Simulation summary

rhombohedral ordered CoGe0.25Si0.75 (space group R3), at 5 GPa by DFT (PBE) -> volume 11.0 Å³ per atom
cubic Fe7Co (space group Im-3m), -3% uniaxial strain along [110] by DFT (PBE) -> volume 11.3 Å³ per atom
nitratine (NaNO3) (space group R-3c) by r2SCAN meta-GGA -> volume 12.2 Å³ per atom [experiment: volume = 12.48 Å³/atom (293 K, diffraction)]
TiIrSi2 (space group P4/mmm) by MACE-MPA-0 (machine-learned potential) (remark: doubtful: it relaxed to a cell whose proportions differ from the given one's by over 8%) -> volume 13.4 Å³ per atom
monoclinic Al2TaNbO8 (space group Cm), +3% uniaxial strain along [100] by PET-MAD-S 1.6 (machine-learned potential) -> volume 12.1 Å³ per atom
rhombohedral PbHgSe2 (space group R-3m), at 1.5 GPa by MACE-MPA-0 (machine-learned potential) -> volume 26.1 Å³ per atom
tetragonal CsGeBrCl2 (space group P4/mmm) by PET-OMat-S (machine-learned potential) -> volume 32.2 Å³ per atom
cubic HgSO4 (space group F-43m) by MACE-MPA-0 (machine-learned potential) -> volume 26.3 Å³ per atom [experiment: HgSO4 (Pmn21): volume = 12.65 Å³/atom (diffraction)]
hexagonal Na2Be2AsSb (space group P-6m2) by DFT-LDA -> volume 19.4 Å³ per atom
monoclinic Ta3Ge2Si4 (space group C2), -1% uniaxial strain along [100] by DFT (PBE) -> volume 15.1 Å³ per atom
tetragonal In2GaYN4 (space group I-4) by DFT (PBEsol) -> volume 14.9 Å³ per atom
AlB4N4P (space group R3m), -0.75% biaxial strain in the (0001) plane by DFT (PBE) -> volume 7.9 Å³ per atom
trigonal Cr2WMoN4 (space group P3m1), -2.4% biaxial strain in the (0001) plane by DFT (PBEsol) (remark: doubtful) -> volume 8.7 Å³ per atom
ScInAl2N4 (space group P2/m) by DFT (PBEsol) -> volume 10.1 Å³ per atom
MgZnSe2 (space group P3m1) by DFT (PBE) -> volume 25.3 Å³ per atom
Hf3V2Se6Te4 (space group P3m1) by PBE+D3(BJ) -> volume 24.0 Å³ per atom
monoclinic ordered Si0.5Ge0.125Sn0.375 (space group P2) by MACE-MPA-0 (machine-learned potential) -> volume 25.9 Å³ per atom
ScInN2 (space group R-3m) by DFT (PBE) -> volume 12.2 Å³ per atom
In2B4N3P3 (space group Amm2) by PET-OMAD-S+D3(BJ) (machine-learned potential) -> volume 14.2 Å³ per atom
CuZn (space group R-3m), +2.25% biaxial strain in the (0001) plane by DFT (PBE) -> volume 13.4 Å³ per atom [experiment: unstrained CuZn (Pm-3m): volume = 12.77 Å³/atom (diffraction)]
orthorhombic ordered Sn0.25Ge0.75S (space group Cmmm) by DFT (PBE) -> volume 21.2 Å³ per atom
tetragonal MnFe4B2P (space group I4/mcm), -4.5% biaxial strain in the (100) plane by DFT (PBEsol) -> volume 8.9 Å³ per atom
hexagonal Cr3C2N (space group P-62m) by PET-MAD-S 1.6 (machine-learned potential) -> volume 8.1 Å³ per atom
tetragonal CsPbBr2I (space group P4/mmm), +0.8% uniaxial strain along [110] by PET-MAD-S 1.6 (machine-learned potential) -> volume 44.9 Å³ per atom
tetragonal Ag4Cd2CS2 (space group P4/mmm), at 1.5 GPa by DFT (PBEsol) -> volume 16.7 Å³ per atom
tetragonal Sr2TiZrO6 (space group P4/mmm) by DFT (PBEsol) -> volume 13.0 Å³ per atom
GeSi3 (space group R3m) by GFN1-xTB (tight binding) -> volume 22.5 Å³ per atom
rhombohedral CaFe3Mn4O12 (space group R-3) by PBE+U -> volume 10.5 Å³ per atom
rhombohedral SrTi2HfO6 (space group R32), at 1.5 GPa by DFT (PBE) -> volume 11.8 Å³ per atom
rhombohedral B4Si (space group R-3m) by DFT-LDA -> volume 8.9 Å³ per atom
CaHoPd2 (space group Fm-3m), +3% biaxial strain in the (001) plane by PET-OMat-S (machine-learned potential) (remark: not the ground state) -> volume 22.3 Å³ per atom
tetragonal Pt2Ru3 (space group I4/mmm), -0.8% biaxial strain in the (001) plane by SevenNet-l3i5 (machine-learned potential) -> volume 14.7 Å³ per atom